DFT results

Bi2Pd2Sb [R3m, no. 160] by anisotropic Eliashberg theory in PBEsol -> anisotropic Eliashberg T_c 2.0 K
CsSbF6 [R-3, no. 148], gap: HSE06, wavelength: 589, thickness: 500 by r2SCAN with independent particles and HSE06's gap, where absorption reaches 1 per μm (remark: by direct transitions alone, 0.35 eV above the indirect gap) -> photon energy at which the absorption coefficient reaches 1 μm⁻¹ 8.20 eV
ReLuSrH6 [F-43m, no. 216] by HSE -> computed direct gap E_g^dir 3.05 eV, computed E_g^SOC 2.89 eV
LuPO4 [Cmcm, no. 63] by r²SCAN -> cell volume per atom 12 Å³/atom [experimental value: LuPO4 (I41/amd): volume 11.45 Å³/atom (diffraction)]
Zr3B4N [R-3m, no. 166] by PBEsol, quasi-harmonic to first order -> PBEsol coefficient of linear thermal expansion (CLTE) at 300 K, averaged over the three axes 5.4 10⁻⁶/K, average α_L (PBEsol, 300–1000 K) 6.9 10⁻⁶/K, mode-averaged Grüneisen parameter at 300 K calculated with the PBEsol functional 1.49, (∂P/∂T)_V at 300 K from PBEsol 4.00 MPa/K
TiHf4Si3O16 [Cm, no. 8] by r2SCAN+rVV10 -> cell volume per atom 11 Å³/atom
AgNO3·H2O [C2, no. 5] by r²SCAN -> electron effective mass in the lightest direction 0.72 m_e, conduction-band density of states effective mass 2.42 m_e, interband spacing to the next-higher band at the electron band edge 0.43 eV, minimum energy separation to the next conduction band for states near the CBM 0.38 eV, lowest hole effective mass in any crystal direction 1.19 m_e, hole density-of-states effective mass 10.83 m_e
Ga2CuGe2P5 [C2, no. 5], temperature: 300 by r²SCAN -> lattice thermal conductivity along the most conductive direction at 300 K (BTE, r2SCAN) 46.25 W/m-K, smallest eigenvalue of the κ_L tensor at 300 K (r2SCAN-BTE) 43.90 W/m-K, highest-to-lowest directional ratio of lattice thermal conductivity κ_l at 300 K obtained by solving the BTE with r2SCAN force constants 1.05, mean κ_lat at 300 K with no phonon–isotope scattering (r2SCAN phonon BTE) 47.99 W/m-K, average relative linewidth ⟨Γ/ω⟩ at 300 K from the r2SCAN phonon Boltzmann equation 0.6 %, relative coherence contribution to the lattice thermal conductivity at 300 K (BTE, r2SCAN) 0.0 %
MgNiB [Pnma] by r²SCAN -> E_f -0.1 eV atom⁻¹
Ta2O4ICl [Amm2, no. 38] by r²SCAN -> clamped-ion dielectric permittivity ε(∞) 5.28, frequency of the softest optical mode at the Brillouin-zone center 41 cm^-1, highest phonon frequency at Γ with the non-analytical term correction 838 cm^-1, summed width of the hyperbolic frequency windows 556 cm^-1
KSbTe2 [R-3m] by DD-r2SCANH with spin-orbit coupling -> bandgap difference (lowest direct − fundamental, DD-r2SCANH) 0.35 eV
MoBaO4 [P3, no. 143] by r²SCAN -> E_f -2.6 eV atom⁻¹ [experimental value: MoBaO4 (scheelite, tetragonal, I41/a): formation enthalpy -1550 kJ/mol (powder, 298.15 K, solution calorimetry)]
LiZnIn [P-6m2] by r²SCAN -> E_f -0.2 eV atom⁻¹
Ti6H [P-31m] by r²SCAN -> cell volume per atom 15 Å³/atom
TiAl2BaSe6 [P1, no. 1] by GGA-PBE -> E_f -1.2 eV atom⁻¹
TbLaO3 [P3m1, no. 156] by a learned potential, quasi-harmonic to first order, on a structure that the potential relaxed and DFT didn't -> orientationally averaged coefficient of linear thermal expansion α at 300 K from a machine-learned interatomic potential 11.1 10⁻⁶/K, average linear CTE (300–1000 K, MLIP) 12.1 10⁻⁶/K, average Grüneisen parameter at 300 K from a machine-learning potential 1.80, thermal pressure coefficient at 300 K from a machine-learning potential 4.19 MPa/K, α_a(300 K) from a machine-learned interatomic potential 8.2 10⁻⁶/K, linear thermal expansion coefficient along the b axis at 300 K from a machine-learned potential 8.2 10⁻⁶/K